[vdW-DF2] Nb3Mo4 [R-3], Ta substituting for Nb, 16.7% Ta: average DOS within approximately ±0.4 eV of the Fermi level = 0.632 states/eV per atom
[r2SCAN+rVV10] Pt2Cu3 intermetallic [C2/m], Zn_Pt, 1/12 substitution: average DOS within approximately ±0.4 eV of the Fermi level = 0.494 states/eV per atom
[GGA-PBEsol] thallium selenide Tl2Se5, thin (010)-oriented layer, roughly 12 angstroms thick: length of lattice vector a = 4.888 Å, unit-cell parameter b = 9.261 Å, mean nearest-neighbour distance = 2.614 Å, z_max − z_min of the atomic positions = 12.18 Å
[r2SCAN+D3(BJ)-ATM] MgRuAs [Pnma], neutral O interstitial, 24-atom cell, from the pure elements: defect formation enthalpy ΔH_f = -1.76 eV
[LDA] B4P2AsSb [P-4m2], neutral B_P, 32-atom supercell, elemental reference states (remark: doubtful: it includes the strain energy of another functional's geometry): defect formation enthalpy ΔH_f = 3.12 eV
[r²SCAN] platinum bismuth selenide PtBi2Se [R-3m], (11-20) surface, film 5.9 angstroms in thickness: average DOS within approximately ±0.2 eV of the Fermi level = 0.496 states/eV per atom
[optPBE-vdW] Cd3Zn2S2Se3 [R3m], (11-20) surface, 4.1 Å film: calculated bandgap = 2.07 eV
[GGA-PBEsol] Ta7Ni6 intermetallic [R-3m], (10-11) surface, film 12.5 angstroms in thickness: average DOS within approximately ±0.2 eV of the Fermi level = 1.072 states/eV per atom
[HSE] Rb3CoH6 [Fm-3m], (110) surface, 6.0 Å film: calculated bandgap = 2.67 eV
[r²SCAN] rutile tin(IV) oxide, Co_Sn, 1/8 substitution: length of lattice vector a = 4.711 Å, unit-cell edge length c = 3.171 Å, average bond length at the dopant site (6 nearest neighbors) = 1.926 Å, volume change per atom = -3.411 %
[HSE06+BSE] lutetium niobium oxide Lu3NbO7 [Cmcm] (remark: doubtful): ground-state direct-exciton binding energy = 0.585 eV, optical gap (lowest bright exciton) = 4.013 eV, n at 589 nm including e–h interaction = 2.250
[GGA-PBEsol] tantalum indium boride Ta3InB2 [P63/mmc], neutral Vac_In, 36-atom supercell, elemental reference states: defect formation enthalpy ΔH_f = 3.42 eV
[HSE] B8 aluminum monophosphide, Si_P, doped with 6.25% silicon: average DOS within approximately ±0.4 eV of the Fermi level = 0.140 states/eV per atom
[r²SCAN] magnesium titanium nitride MgTi4N5 [Immm], (001) surface, film 7.5 angstroms in thickness: E_vac − E_F = 3.12 eV
[GGA-PBEsol] Ta2Al3 intermetallic, thin (100)-oriented layer, about 9 Å thick, with germanium in place of the outermost aluminum: E_vac − E_F = 4.19 eV
[B3LYP] SrZnO2 [Pna21], N substituting for O (site 1 of 2), 1 in 16 (remark: doubtful: it relaxed to a cell whose proportions differ from the given one's by over 8%): calculated maximum gap around the Fermi energy = 2.653 eV, calculated electronic gap between occupied and empty levels = 2.653 eV, total spin moment per cell = 1 μ_B, max. atomic spin moment m_s = 0.708 μ_B [expt.: SrZnO2 (Pnma): band gap 3.95 eV (nanostructure, optical absorption edge)]